| Compound | Symmetry | System | Theory | Remark | Result | measured |
|---|---|---|---|---|---|---|
| hexagonal ordered Cd0.8Hg0.2S | P6_3mc, no. 186 | - | PBEsol | - | hole eff. mass (directional harmonic avg.) 0.341 m0; total energy minus that of the P3m1 configuration in which 20% of pairs are unlike 0.074 meV per atom | - |
| rhombohedral Sb2Te3 (antimony tritelluride) | R-3m, no. 166 | ε_biax = -0.5% in the (0001) plane | CHGNet 0.3.0+D3(BJ) (machine-learned potential) | - | lowest optical-branch frequency at the BZ center (negative for an imaginary mode) 14.18 cm-1 | - |
| tetragonal MgLa2O4 | I4/mmm, no. 139 | ε_biax = +0.8% in the (001) plane | PBEsol | - | calculated min. direct gap 2.581 eV | - |
| tetragonal VMoSe5 | I4mm, no. 107 | - | revPBE | doubtful: it includes the strain energy of another functional's geometry | E_form -0.03 eV atom⁻¹ | - |
| monoclinic ordered Ge2.5Sn0.5N4 | Pm, no. 6 | +1% biaxial strain parallel to (100), zero out-of-plane strain | PBEsol | - | conduction-band effective mass 0.18 m0 | - |
| Th3Si2 | P4/mbm | - | SevenNet-l3i5 (machine-learned potential) | - | lowest optical-branch frequency at the BZ center (negative for an imaginary mode) 55.06 cm-1 | - |
| orthorhombic Hf2ZrTi2N5 | Imm2, no. 44 | - | PBE | - | E_form -1.67 eV atom⁻¹ | - |
| monoclinic Bi3Sb5 | Cm, no. 8 | - | PET-MAD-S 1.6 (machine-learned potential) | - | E_form 0.00 eV atom⁻¹ | - |
| vacancy-ordered double perovskite potassium bromoplatinate | Fm-3m, no. 225 | fixed K2PtCl6 cell | HSE06@PBE | - | calculated min. direct gap 1.776 eV | - |
| cubic PbZrO3 | Pm-3m | - | PBEsol | doubtful: it includes the strain energy of another functional's geometry | E_form -2.48 eV atom⁻¹ | - |
| orthorhombic GeF2 (germanium difluoride) | P2_12_12_1, no. 19 | +4.5% axial strain in the [001] direction | rev-vdW-DF2 | - | a 4.536 Å; b-axis lattice constant 5.142 Å; cell length c 8.314 Å; volumetric mass density 3.789 g/cm³; mean NN distance 1.902 Å; minimum distance from F to its nearest neighbors 1.893 Å | GeF2 (P212121): a = 4.682, b = 5.158, c = 8.312 Å (diffraction, on the paper's own axes); unstrained GeF2 (orthorhombic, P212121): density = 3.64 g/cm³ (298 K) |
| MgCd2Te3 | P3m1 | +1.2% uniaxial strain along [11-20] | MACE-MPA-0 (machine-learned potential) | - | strain energy per atom 0.524 meV per atom; σ (uniaxial, tension positive) 0.386 GPa | - |